Calculated properties

crystal & space group & case & functional & remark & result & experiment \\
\hline
orthorhombic LaScPt2 & Amm2 & - & HSE06 & without LO-TO splitting & top optical phonon 180 cm⁻¹ & - \\
GaIn3PAs3 & Cm & - & HSE06 & - & mean distance from the In site to its 4 nearest neighbours 2.611 Å & - \\
tetragonal SrCdAg5 & I-4m2 & - & PBEsol & - & volume 20.1 Å³ per atom & - \\
cubic NbO & Pm-3m & at 10 GPa & r²SCAN+D3(BJ) & - & density of states within about 0.2 eV of the Fermi level 0.326 states/eV per atom & - \\
tetragonal TaVMn4Ga2 & I4/mmm & - & PBEsol & doubtful: the cell and its end members may not have kept one structure & energy of mixing from TaMn2Ga and VMn2Ga in the P4/mmm structure 16.32 meV/atom & - \\
IrAg7 & Fm-3m & - & LDA (VWN) & - & density of states within about 0.2 eV of the Fermi level 0.419 states/eV per atom & - \\
monoclinic GaScAl2N4 & Cm & - & MACE-MPA-0 (machine-learned potential) & - & energy of formation -1.06 eV per atom & - \\
rhombohedral AuCrO2 & R-3m & - & r2SCAN & not the ground state; without LO-TO splitting & top optical phonon 648 cm⁻¹ & - \\
cubic MgYRh4 & F-43m & - & r2SCAN & - & resistivity at 300 K 30.2 μΩ cm & - \\
LuSc2AlN4 & R3m & - & PET-OMAD-S (machine-learned potential) & - & volume 10.8 Å³ per atom & - \\
rhombohedral InAl4Sb3As2 & R3m & lattice parameters set to GaAl4Sb3As2 values & PBEsol & without LO-TO splitting & top optical phonon 375 cm⁻¹ & - \\
Hf2MnRh & P4/mmm & - & r2SCAN & - & lattice constant a 3.191 Å; lattice constant c 6.391 Å; density 13.13 g/cm³; mean distance to the nearest neighbour 2.744 Å; shortest distance from Mn to its first shell of neighbours 2.722 Å; longest distance from Mn to its first shell of neighbours 2.722 Å & - \\
monoclinic Li2SiSe3 & Cc & - & PET-OMat-S (machine-learned potential) & - & energy of formation -0.88 eV per atom & - \\
tetragonal NbGeP & P4/nmm & - & PET-MAD-S 1.6 (machine-learned potential) & - & shear modulus (Hill average) 69.56 GPa; Young's modulus (Hill average) 178.5 GPa; elastic constant C11 228.5 GPa; elastic constant C12 103.3 GPa; elastic constant C13 65.81 GPa; elastic constant C33 307.6 GPa & - \\
tetragonal ReSn4 & I4/mmm & - & HSE06 & - & calculated band gap 0.00 eV & - \\
rhombohedral InGaAl3Sb5 & R3m & - & HISS & - & calculated band gap 1.04 eV & - \\
KYSSe & R3m & - & PBEsol & - & mean electron mass 0.53 electron masses & - \\
tetragonal InAlP2 & P-4m2 & - & HSE06 & - & calculated band gap 2.14 eV & Al0.5In0.5P (alloy, F-43m): smallest direct gap = 2.69 eV (film, 5 K) \\
rhombohedral Ra4AsP3H4 & R3m & - & PBEsol & doubtful & static permittivity 16.1 & - \\
orthorhombic NbMo5PtAl & Pmm2 & - & r2SCAN & - & lattice constant a 4.995 Å; lattice constant b 5.005 Å; lattice constant c 5.000 Å; density 10.56 g/cm³; mean distance to the nearest neighbour 2.539 Å & - \\
hexagonal Co3Si & P63/mmc & (10-10) biaxial strain, ε = +3% & PET-MAD-S 1.6 (machine-learned potential) & - & lowest optical phonon at the zone centre (negative if imaginary) 38.95 cm⁻¹ & - \\
hexagonal CaZnAl & P-62m & - & PBEsol & - & volume 20.6 Å³ per atom & - \\
tetragonal PbSe & I4/mmm & at 2 GPa & HSE06 & - & calculated smallest direct gap 1.450 eV & PbSe (rocksalt, Fm-3m) at ambient pressure: smallest direct gap = 0.29 eV (300 K) \\
cubic RhCu & Pm-3m & - & HSE06 & - & energy of formation 0.11 eV per atom & - \\
cubic HgF2 & - & - & LDA & - & bulk modulus 120 GPa & bulk modulus = 94.4 GPa (powder, high-pressure X-ray diffraction) \\
tetragonal TbOs2Si2 & I4/mmm & - & PBEsol & - & density of states within about 0.4 eV of the Fermi level 1.524 states/eV per atom; largest spin moment on one atom 5.948 μB & ordered moment = 8.85 μB (for Tb) \\
cubic InZrCu4 & F-43m & - & HSE06 & without LO-TO splitting & top optical phonon 290 cm⁻¹ & - \\
rhombohedral Mn & R-3m & (0001) biaxial strain, ε = +2% & MS-B86bl & - & volume 10.6 Å³ per atom & unstrained Mn (I-43m): volume = 12.20 Å³/atom (diffraction) \\
La2CuO4 & Cmce & - & PBEsol & - & energy of formation -2.64 eV per atom & - \\
trigonal Nb2C & P-3m1 & (10-10) plane strained biaxially by +2.4%, remaining dimensions unchanged & MS-B86bl & - & calculated band gap 0.00 eV & unstrained NbC0.5 (alloy, orthorhombic): band gap = 0 eV (a metal, no gap) \\
tetragonal RbCl2 & I4/mmm & - & WC & - & volume 34.8 Å³ per atom & - \\
MgHfN2 & R-3m & on the lattice of MgTiN2 & B3PW91 & - & calculated band gap 2.14 eV & - \\